r²SCAN+rVV10 run on beta-As2Te3 in R-3m finished: bulk modulus = 34 GPa [measured: bulk modulus = 37 GPa (295 K, synchrotron powder XRD in a diamond anvil cell)]
DFT (r2SCAN) run on Mg₃Rb₉H₁₄F in I4/mcm finished: bulk modulus = 15 GPa
r²SCAN+rVV10 run on ordered Rb₀.₅K₀.₅Ti₂W₅Bi in P4mm finished: bulk modulus = 46 GPa
DFT (r2SCAN) run on NaCd3O4 in Pm-3m finished: bulk modulus = 125 GPa
DFT (r2SCAN) run on Pd₅Ge₂ in C2/c finished: bulk modulus = 144 GPa
DFT (r2SCAN) run on Cd₄Cs₅As₂Te₂Br₃ in P4/mmm finished: bulk modulus = 19 GPa
r²SCAN+rVV10 run on CoMoB in Pnma finished: bulk modulus = 335 GPa
r²SCAN+rVV10 run on SnNiLi in P6₃/mmc finished: bulk modulus = 90 GPa